Formula, Space group, Functional, Result, observed
hexagonal CaNiCuSi, P-6m2, PET-OMat-S (machine-learned potential), "stiffness matrix element C44 21.01 GPa; VRH Poisson's ratio 0.276; speed of sound (longitudinal, polycrystalline) 5.277 km/s; transverse sound velocity v_t of the polycrystalline aggregate 2.933 km/s; Debye temperature from elastic constants 374.9 K", -
tetragonal KHBr2, I4/mcm, SevenNet-0 (machine-learned potential), "stiffness matrix element C44 1.66 GPa; VRH Poisson's ratio 0.295; speed of sound (longitudinal, polycrystalline) 2.175 km/s; transverse sound velocity v_t of the polycrystalline aggregate 1.173 km/s; Debye temperature from elastic constants 125.0 K", -
tetragonal Ca3In2Al, P4/mmm, PET-MAD-S 1.6 (machine-learned potential), stiffness matrix element C44 42.08 GPa; VRH Poisson's ratio 0.238, -
rhombohedral Pb5SSe2Te2, R-3m, PET-OMat-S (machine-learned potential), "stiffness matrix element C44 33.26 GPa; VRH Poisson's ratio 0.296; speed of sound (longitudinal, polycrystalline) 2.985 km/s; transverse sound velocity v_t of the polycrystalline aggregate 1.607 km/s; Debye temperature from elastic constants 169.2 K", -
CsCl-type RuAl, -, LDA, "stiffness matrix element C44 141.6 GPa; VRH Poisson's ratio 0.281; speed of sound (longitudinal, polycrystalline) 6.901 km/s; transverse sound velocity v_t of the polycrystalline aggregate 3.812 km/s; Debye temperature from elastic constants 539.2 K", "Poisson's ratio = 0.28 (polycrystal, experimental column of Table 8)"
tetragonal Sr3Sc2Ag2O5Se2, I4/mmm, MACE-MPA-0 (machine-learned potential), "stiffness matrix element C44 37.35 GPa; VRH Poisson's ratio 0.273; speed of sound (longitudinal, polycrystalline) 4.918 km/s; transverse sound velocity v_t of the polycrystalline aggregate 2.746 km/s; Debye temperature from elastic constants 351.3 K", -
trigonal In2Ga4PBi5, P3m1, SevenNet-l3i5+D3(BJ) (machine-learned potential), "stiffness matrix element C44 10.24 GPa; VRH Poisson's ratio 0.376; speed of sound (longitudinal, polycrystalline) 2.866 km/s; transverse sound velocity v_t of the polycrystalline aggregate 1.276 km/s; Debye temperature from elastic constants 135.4 K", -
hexagonal Nb2SiC, P63/mmc, PET-OMAD-S (machine-learned potential), "stiffness matrix element C44 172.8 GPa; VRH Poisson's ratio 0.276; speed of sound (longitudinal, polycrystalline) 7.024 km/s; transverse sound velocity v_t of the polycrystalline aggregate 3.909 km/s; Debye temperature from elastic constants 541.5 K", -
tetragonal TiSnTe4, I-4, PET-OMAD-S (machine-learned potential), "stiffness matrix element C44 9.87 GPa; VRH Poisson's ratio 0.317; speed of sound (longitudinal, polycrystalline) 2.123 km/s; transverse sound velocity v_t of the polycrystalline aggregate 1.099 km/s; Debye temperature from elastic constants 113.7 K", -
tetragonal WRu3Al2, P4/mmm, PET-OMat-S (machine-learned potential), "stiffness matrix element C44 119.6 GPa; VRH Poisson's ratio 0.302; speed of sound (longitudinal, polycrystalline) 5.766 km/s; transverse sound velocity v_t of the polycrystalline aggregate 3.072 km/s; Debye temperature from elastic constants 423.2 K", -
tetragonal TaAs, I41md, PBEsol, "stiffness matrix element C44 86.62 GPa; highest phonon frequency at q = 0 for the cell used in the calculation 281.1 cm⁻¹; VRH Poisson's ratio 0.276; speed of sound (longitudinal, polycrystalline) 5.121 km/s; transverse sound velocity v_t of the polycrystalline aggregate 2.847 km/s; Debye temperature from elastic constants 366.5 K", -
tetragonal AgLaCoAl2, P4/mmm, SevenNet-l3i5 (machine-learned potential), stiffness matrix element C44 8.08 GPa; VRH Poisson's ratio 0.354, -
tetragonal Nb2Pb, I4/mmm, PET-OMat-S (machine-learned potential), "stiffness matrix element C44 69.84 GPa; VRH Poisson's ratio 0.296; speed of sound (longitudinal, polycrystalline) 4.444 km/s; transverse sound velocity v_t of the polycrystalline aggregate 2.392 km/s; Debye temperature from elastic constants 291.4 K", -
Ni6SiSb, P4/mmm, PET-OMat-S (machine-learned potential), "stiffness matrix element C44 95.34 GPa; VRH Poisson's ratio 0.310; speed of sound (longitudinal, polycrystalline) 5.745 km/s; transverse sound velocity v_t of the polycrystalline aggregate 3.016 km/s; Debye temperature from elastic constants 441.0 K", -
HfGeAs, P4/nmm, MACE-MPA-0 (machine-learned potential), "stiffness matrix element C44 36.18 GPa; VRH Poisson's ratio 0.290; speed of sound (longitudinal, polycrystalline) 4.502 km/s; transverse sound velocity v_t of the polycrystalline aggregate 2.447 km/s; Debye temperature from elastic constants 307.7 K", -
PbGe4S2Se3, R3m, PET-OMat-S (machine-learned potential), "stiffness matrix element C44 23.66 GPa; VRH Poisson's ratio 0.265; speed of sound (longitudinal, polycrystalline) 3.309 km/s; transverse sound velocity v_t of the polycrystalline aggregate 1.871 km/s; Debye temperature from elastic constants 214.9 K", -
tetragonal CaAuAgGe2, I-4m2, PET-OMat-S (machine-learned potential), "stiffness matrix element C44 25.85 GPa; VRH Poisson's ratio 0.353; speed of sound (longitudinal, polycrystalline) 3.543 km/s; transverse sound velocity v_t of the polycrystalline aggregate 1.689 km/s; Debye temperature from elastic constants 204.9 K", -
rhombohedral HfSn3S5Se3, R3m, MACE-MPA-0 (machine-learned potential), "stiffness matrix element C44 17.91 GPa; VRH Poisson's ratio 0.242; speed of sound (longitudinal, polycrystalline) 3.461 km/s; transverse sound velocity v_t of the polycrystalline aggregate 2.019 km/s; Debye temperature from elastic constants 227.2 K", -
MgSc2Al, Fm-3m, r2SCAN, "stiffness matrix element C44 80.49 GPa; VRH Poisson's ratio 0.224; speed of sound (longitudinal, polycrystalline) 6.785 km/s; transverse sound velocity v_t of the polycrystalline aggregate 4.049 km/s; Debye temperature from elastic constants 485.2 K", -
tetragonal CaMg2NBi, P4/mmm, PBEsol, "stiffness matrix element C44 53.11 GPa; VRH Poisson's ratio 0.194; speed of sound (longitudinal, polycrystalline) 5.078 km/s; transverse sound velocity v_t of the polycrystalline aggregate 3.129 km/s; Debye temperature from elastic constants 385.8 K", -
tetragonal BaNbCuAs2, I-4m2, MACE-MPA-0 (machine-learned potential), "stiffness matrix element C44 34.23 GPa; VRH Poisson's ratio 0.295; speed of sound (longitudinal, polycrystalline) 4.267 km/s; transverse sound velocity v_t of the polycrystalline aggregate 2.302 km/s; Debye temperature from elastic constants 269.6 K", -
tetragonal Al3N2P, I-4m2, PBEsol, "stiffness matrix element C44 95.00 GPa; VRH Poisson's ratio 0.291; hardness (Vickers, empirical estimate) 10.68 GPa; speed of sound (longitudinal, polycrystalline) 9.038 km/s; transverse sound velocity v_t of the polycrystalline aggregate 4.904 km/s; Debye temperature from elastic constants 689.7 K", -
Ti5TaSb2, P-4m2, PET-OMat-S (machine-learned potential), "stiffness matrix element C44 18.46 GPa; VRH Poisson's ratio 0.369; speed of sound (longitudinal, polycrystalline) 4.557 km/s; transverse sound velocity v_t of the polycrystalline aggregate 2.075 km/s; Debye temperature from elastic constants 266.1 K", -
tetragonal ScPt2Sn, I4/mmm, PBEsol, "stiffness matrix element C44 60.03 GPa; isotropically averaged Drude plasma energy 5.570 eV; ab-plane unscreened plasma frequency 5.335 eV; ħω_p,c 6.012 eV; direction-averaged ρλ 10.74 10⁻¹⁶ Ω m²; in-plane ρ_0 × λ (⊥ c) 11.39 10⁻¹⁶ Ω m²", -